{"compound": "Al1 Cr2 Se4", "space_group": "Fd-3m", "system": "(100) slab, terminated by Cr2Se4 over Al", "method": "r²SCAN", "work function [eV]": 4.99}
{"compound": "Ta2S3", "space_group": "P21/m", "system": "(10-1) surface, ending in S over S and S", "method": "r²SCAN", "work function [eV]": 4.56}
{"compound": "Ge2 La1 Pd1", "space_group": "Cmcm", "system": "(010) slab, terminated by La over Ge", "method": "r²SCAN", "work function [eV]": 2.19}
{"compound": "La1 Ni1 O3", "space_group": "Pnma", "system": "(001) slab, terminated by 2 O over O", "method": "r²SCAN", "work function [eV]": 5.66}
{"compound": "DyNi2B2", "space_group": "C2/c", "system": "(101) surface, ending in NiB over Dy", "method": "r²SCAN", "work function [eV]": 3.89}
{"compound": "Co4 Zn1 Zr1", "space_group": "F-43m", "system": "(111) slab, terminated by 3 Co over Zr", "method": "r²SCAN", "work function [eV]": 4.70}
{"compound": "Au1 Mn2", "space_group": "I4/mmm", "system": "(001) slab, terminated by a half layer of Au over Mn", "method": "r²SCAN", "work function [eV]": 4.22}
{"compound": "Ga3 Hf3 Nb2", "space_group": "P6_3/mcm", "system": "(10-11) slab, terminated by 2 Hf over Ga", "method": "r²SCAN", "work function [eV]": 3.44}
{"compound": "Cu1 Sb3 Sn2", "space_group": "Cc", "system": "(001) slab, terminated by Cu over 2 Sn", "method": "r2SCAN+rVV10", "work function [eV]": 4.77}
{"compound": "O15 Sc16", "space_group": "R-3m", "system": "(0001) slab, terminated by 4 Sc over 4 O and 4 Sc", "method": "r²SCAN", "work function [eV]": 4.08}
{"compound": "Hg1 Ho1", "space_group": "Pm-3m", "system": "(100) slab, terminated by a half layer of Hg over Ho", "method": "r²SCAN", "work function [eV]": 4.13}
{"compound": "Ga1 Ir1 Pd1 Sn1 Sr1", "space_group": "P4/nmm", "system": "(001) slab, terminated by a half layer of Sr over Ir", "method": "r²SCAN", "work function [eV]": 2.64}
{"compound": "AuCu3-type ScPd3", "system": "(100) slab, terminated by ScPd over 2 Pd", "method": "r²SCAN", "work function [eV]": 4.17}
{"compound": "Ge1 Mn1 Y1", "space_group": "Pnma", "system": "(001) slab, terminated by a half layer of Mn over a half layer of Mn and Ge", "method": "r²SCAN", "work function [eV]": 3.67}
{"compound": "Mg1 Ni2 O4", "space_group": "I4_1/amd", "system": "(110) slab, terminated by Mg over 2 O", "method": "r²SCAN", "work function [eV]": 4.44}
{"compound": "As1 Mn1 Ru1", "space_group": "P-62m", "system": "(0001) slab, terminated by Mn3As over Ru3As2", "method": "r²SCAN", "work function [eV]": 3.37}
{"compound": "Hg1 P1 Sb1 Sn3", "space_group": "P2_1/m", "system": "(100) slab, terminated by Hg over Sn and SnSb", "method": "r2SCAN+rVV10", "work function [eV]": 3.94}
{"compound": "cubic europous fluoride", "system": "(100) slab, terminated by a half layer of Eu over 2 F", "method": "r²SCAN", "work function [eV]": 2.57}
{"compound": "GeSi7", "space_group": "P-43m", "system": "(111) surface, ending in 4 Si over GeSi3", "method": "r²SCAN", "work function [eV]": 4.73}
{"compound": "Np (neptunium)", "space_group": "Pnma", "system": "(100) slab, terminated by Np over Np", "method": "r²SCAN", "work function [eV]": 3.08}
{"compound": "Mn2CoAl3", "space_group": "P4/mmm", "system": "(100) surface, ending in half a plane of Mn2Co over 3 Al", "method": "r²SCAN", "work function [eV]": 4.13}
{"compound": "Ge1 Ni2 Zn3", "space_group": "Fd-3m", "system": "(110) slab, terminated by a half layer of NiZn2 over Ni2Zn2Ge", "method": "r²SCAN", "work function [eV]": 4.41}
{"compound": "Zr3Ti2Ga3", "space_group": "P63/mcm", "system": "(10-11) surface, ending in TiGa over ZrGa", "method": "r²SCAN", "work function [eV]": 3.82}
{"compound": "Au2 Te2 Y7", "space_group": "Imm2", "system": "(010) slab, terminated by YTe2 over Y", "method": "r²SCAN", "work function [eV]": 3.69}
{"compound": "Ga3 Ir1 Y3", "space_group": "C2/m", "system": "(20-1) slab, terminated by Y over Y and Ga", "method": "r²SCAN", "work function [eV]": 3.00}
{"compound": "YbMg2Bi2", "space_group": "P-3m1", "system": "(10-11) surface, ending in Mg over Bi", "method": "r2SCAN+rVV10", "work function [eV]": 2.97}
{"compound": "LiNbO2 (lithium niobite)", "space_group": "R3m", "system": "(01-111) slab, terminated by O over Li", "method": "r²SCAN", "work function [eV]": 2.87}
{"compound": "chalcopyrite zinc tin nitride", "space_group": "I-42d", "system": "(101) slab, terminated by a half layer of N over Zn, N and Sn", "method": "r²SCAN", "work function [eV]": 5.79, "observed": "ZnSnN2 (Pna21): work function 4.04 eV (film, (001) face, UPS)"}
{"compound": "Ag1 Al6 Sr1", "space_group": "P4/mmm", "system": "(100) slab, terminated by SrAgAl2 over 4 Al", "method": "r²SCAN", "work function [eV]": 3.65}
{"compound": "Co3 Si1", "space_group": "P6_3/mmc", "system": "(10-11) slab, terminated by CoSi over 2 Co", "method": "r²SCAN", "work function [eV]": 4.72}
{"compound": "Ag4 Au2 Ba3", "space_group": "C2/m", "system": "(31-3) slab, terminated by Ag4 Au2 Ba3 over Ag4 Au2 Ba3", "method": "r²SCAN", "work function [eV]": 2.94}
{"compound": "O4 Ru1 Ti1", "space_group": "Cmmm", "system": "(100) slab, terminated by O over TiRuO2", "method": "r²SCAN", "work function [eV]": 5.71}